crystal; space group; case; experiment; method; computed band gap [eV]
SnVF8; C2/m; -; -; r2SCAN+rVV10; 1.61
Zr3Cu4Ge4; Immm, no. 71; -; -; GGA-PBE; 0.00
Th2AlH4; I4/mcm, no. 140; -; -; HSE06 hybrid DFT; 0.00
Bi2OSe2; P4/nmm, no. 129; -; -; HSE06 hybrid DFT; 1.12
Y3NiAl3Ge2; P-62m; -; -; GGA-PBE; 0.00
Cs2AgIBr2; Pnma; -; optical gap = 3.53 eV (powder, UV-vis spectrum); an optimally tuned hybrid with spin-orbit coupling; 5.53
Ba2LuPuO6; C2/m; -; -; r2SCAN meta-GGA; 1.30
Ti4C3S; P63/mmc, no. 194; -; -; r2SCAN meta-GGA; 0.00
Ba(OH)2; P63mc, no. 186; -; -; r2SCAN+rVV10; 4.18
Cs2AgYI6; Fm-3m, no. 225; -; -; HSE06 hybrid DFT; 3.63
Be2PdS3; P42/mmc, no. 131; start: r²SCAN; -; GW (G0W0@r2SCAN); 2.38
ZnAl2Te4; I-42m, no. 121; -; -; HSE06 hybrid DFT; 1.84
SiNF; Pmn21, no. 31; -; -; optB86b-vdW; 5.17
CuNb(BO3)2; R-3, no. 148; -; -; r2SCAN meta-GGA; 0.95
Li2AuCl3; R-3m, no. 166; -; -; r2SCAN+D4; 3.45
Ce3TiP5; P63/mcm, no. 193; -; -; GGA-PBE; 0.00
Cs2SrBr2Cl2; I4/mmm, no. 139; -; -; HSE06 hybrid DFT; 5.66
Li2YScO4; P2/c, no. 13; -; -; an optimally tuned hybrid with spin-orbit coupling; 7.03
NOCl; Pnma, no. 62; -; -; HSE06 hybrid DFT; 3.15
TaRuP; P-62m; no spin; -; r2SCAN meta-GGA; 0.00
CsMg4Bi3; P4/mmm, no. 123; -; -; HSEsol; 1.06
Zr3Ti2Cu3; P63/mcm, no. 193; -; -; r2SCAN meta-GGA; 0.00
Rh2Te; Cmcm; -; Rh2Te (phase not stated): band gap = 0 eV (a metal, no gap); GGA-PBE; 0.00
As5Te7I; Cm, no. 8; -; -; HSE06 hybrid DFT; 0.59
Hg3Se2Cl2; I213, no. 199; -; band gap = 3.2 eV (diffuse reflectance); HSE06+D3; 2.88
Lu2SiO4S; P4/nmm, no. 129; -; -; GGA-PBE; 2.42
NaLiSiO3; Cc, no. 9; -; -; HSE06 hybrid DFT; 6.35
Cd2Al6Se2S9; P1, no. 1; -; -; HSE06 hybrid DFT; 3.60
VOF2·H2O; Cm, no. 8; -; -; r2SCAN+rVV10; 1.75
Pb2HgF6; P31c; -; -; GGA-PBEsol; 2.71
ferruccite (NaBF4); -; -; -; DD-r2SCANH; 15.48
Cs2BeCl4; P21/m, no. 11; -; -; HSE06 hybrid DFT; 6.58